Calculated properties

Compound  Space group  Functional  Result  experiment
tetragonal InTlSe2  I4/mcm  GGA-PBEsol  V/N 27.1 Å^3/atom  volume 27.90 Å³/atom (diffraction)
Cs2PtI2Cl4  I4/mmm  r²SCAN+rVV10  formation energy from the elements -1.38 eV atom⁻¹  -
PdAgO3  Im-3  r2SCAN meta-GGA  formation energy from the elements -0.29 eV atom⁻¹  -
ZrB  Cmcm  r2SCAN meta-GGA  maximum atomic magnetic moment μ_max 0.09 μB; magnetisation μ0M 0.10 T; modulus of the electron spin polarization P(EF) 33 %; magnetic energy difference ΔE = E_other − EFM (lowest-energy other order) 3.1 meV per magnetic atom  -
C2H6O2Se  C2/c  r²SCAN+D4  calculated density 2.19 g/cc; energy relative to competing phases 385 meV per atom  -
MnRhSi  P-62m  GGA-PBE  maximum atomic magnetic moment μ_max 3.45 μB; magnetisation μ0M 1.06 T; modulus of the electron spin polarization P(EF) 40 %; magnetic energy difference ΔE = E_other − EFM (lowest-energy other order) 56 meV per magnetic atom  -
Hf2CrMn2N5  P1  r²SCAN+rVV10  calculated density 9.08 g/cc; energy relative to competing phases 27 meV per atom; cohesion energy 6.08 eV atom⁻¹  -
GaDySb2  Cmcm  r2SCAN meta-GGA  formation energy from the elements -0.69 eV atom⁻¹  -
hexagonal La2O3  P-3m1  GGA-PBEsol  calculated density 6.78 g/cc  density 6.51 g/cm³ (theoretical full density)
FeThLiH5  Imm2  HSE06 with spin-orbit coupling  ΔEg (smallest vertical gap minus band gap, HSE06 with SOC) 0.27 eV; HSE06 band gap reduction due to spin-orbit coupling 0.09 eV  -
Cr3Fe2Ag2O13  C2  r²SCAN+rVV10  V/N 12.8 Å^3/atom  -
chalcopyrite GaCuS2  -  r2SCAN meta-GGA  energy relative to competing phases -68 meV per atom  -
K3CuC4  R-3m  DD-r²SCANH with spin-orbit coupling  computed band-gap energy 5.55 eV  -
InK3P2  Ibam  r2SCAN meta-GGA  total magnetic moment per atom 0.00 Bohr magnetons per atom  -
InTl2BSe6  P1  HSE06 hybrid DFT  computed minimum vertical gap between the valence and conduction bands 2.13 eV  -
L12 Ni3Si  -  the RPA on formation and cohesion (on PBEsol's orbitals)  RPA-calculated E_form -0.39 eV atom⁻¹  formation enthalpy -149 kJ/mol (298 K)